Within Stillinger-Weber (force field), Hg6ZnSeTe6 in R3m is found to have a Voigt–Reuss–Hill shear modulus of 16.03 GPa, a modulus of elasticity (Hill average) of 43.11 GPa, a second-order elastic constant C11 of 69.70 GPa, a second-order elastic constant C12 of 35.94 GPa, a second-order elastic constant C13 of 32.89 GPa and a second-order elastic constant C33 of 72.99 GPa.

TiO2 in Fd-3m (ε_biax = -2.25% in the (110) plane) was studied in GLLB-SC (remark: doubtful), where its hole effective mass (harmonic mean over directions) equals 1.767 m0. In experiments on unstrained TiO2 (anatase, I41/amd), the hole mass is 0.8 m_e.

Pt4Zn3Ga3 in P2/m was studied in PBE, where its volume per atom equals 16.7 Å³/atom.

TlGaBi2 in P4/mmm was studied in optB86b-vdW, where its mean density of states in a window of roughly ±0.2 eV centred on EF equals 0.448 states/eV per atom.

GaB5N3P3 in P-6m2 was studied in HSE06@PBE, where its calculated band gap equals 0.95 eV.

Within rev-vdW-DF2, Ti4SeTe7 in P3m1 (cell parameters taken from Mo4SeTe7) is found to have a mean density of states in a window of roughly ±0.4 eV centred on EF of 0.834 states/eV per atom.

WC-type NbN (ε_biax = -2.4% in the (10-10) plane) was studied in PBE, where its cell length c equals 2.812 angstrom, its density equals 8.406 g cm⁻³, its avg. NN distance rNN equals 2.198 angstrom, its shortest bond length from Nb to its first coordination sphere equals 2.198 angstrom, its distance from niobium to the furthest atom in its first coordination sphere equals 2.223 angstrom and its out-of-plane strain ε⊥ for the (10-10) orientation equals 1.450 %. Experiment gives unstrained NbN (WC type, P-6m2) a = 2.95, c = 2.772 Å (N-deficient, NbN0.80-NbN0.90). Experiment gives unstrained NbN (hexagonal) a density of 8.4 g/cm³.

Within PET-MAD-S 1.6 (machine-learned potential), YScN2 in P3m1 is found to have a lowest Γ-point phonon frequency excluding acoustic modes (imaginary reported as negative) of 86.92 1/cm.

Within PBEsol, Ag2Ga2SeS3 in P1 (ε_biax = +1.2% in the (001) plane) is found to have a volume per atom of 22.0 Å³/atom.

LiAg2Pb in Fm-3m was studied in PBE (remark: without LO-TO splitting), where its top zone-centre optical mode equals 233 1/cm.

An isolated sheet of GaN was studied in HSE06@PBE, where its calculated min. direct gap equals 3.841 eV.

KLaSiS4 in P2_1/m (ε_biax = +1.2% in the (001) plane) was studied in r²SCAN, where its volume per atom equals 26.5 Å³/atom.

Bi3SbTe6 in Cm (-2% biaxial strain in the (100) plane) was studied in PBE+D3(BJ), where its E_strained − E_unstrained equals 5.568 meV atom⁻¹ and its direction-averaged in-plane stress σip (positive for tension) equals -1.376 GPa.

Within LDA, ScInAlN3 in C2/m is found to have a cell length a of 13.37 angstrom, a b-axis length of 3.137 angstrom, a cell length c of 6.195 angstrom, a density of 5.998 g cm⁻³, an avg. NN distance rNN of 2.082 angstrom and a cell angle beta (conventional cell) of 102.9 deg.

ZrSn3S8 in R-3m (ε_biax = +0.75% in the (0001) plane) was studied in PBE, where its out-of-plane strain ε⊥ for the (0001) orientation equals -0.342 %.

Within PET-OMat-S (machine-learned potential), HfVO4 in P2_12_12 is found to have a volume per atom of 11.4 Å³/atom.

La2AgZnSb4 in P-4m2 was studied in r²SCAN, where its volume per atom equals 26.7 Å³/atom.

Sn4S5Te3 in Cm was studied in PBEsol, where its cell length a equals 13.22 angstrom, its b-axis length equals 7.389 angstrom, its cell length c equals 7.756 angstrom, its density equals 5.402 g cm⁻³, its avg. NN distance rNN equals 2.664 angstrom and its cell angle beta (conventional cell) equals 124.3 deg.

Within PBE, KLaSn2O6 in I-42m (remark: doubtful) is found to have a hole effective mass (harmonic mean over directions) of 1.389 m0.

Sn5Ge11 in Pm was studied in PBEsol, where its calculated band gap equals 0.00 eV.

Within EAM (force field), ZrTiCu2 in Amm2 (remark: doubtful: it relaxed to a cell whose proportions differ from the given one's by over 8%; without LO-TO splitting) is found to have a top zone-centre optical mode of 275 1/cm.

EuGa2Te4 in Cccm was studied in PBE+U, where its net magnetization equals 0.00 Bohr magnetons per atom.

Co3NiSi8 in Pm-3m was studied in vdW-DF-C09, where its calculated band gap equals 0.00 eV.

Within MACE-MPA-0 (machine-learned potential), CsBiF6 in R-3 is found to have a volume per atom of 21.3 Å³/atom. Measurements on CsBiF6 (R-3) find a volume of 18.78 Å³/atom (diffraction).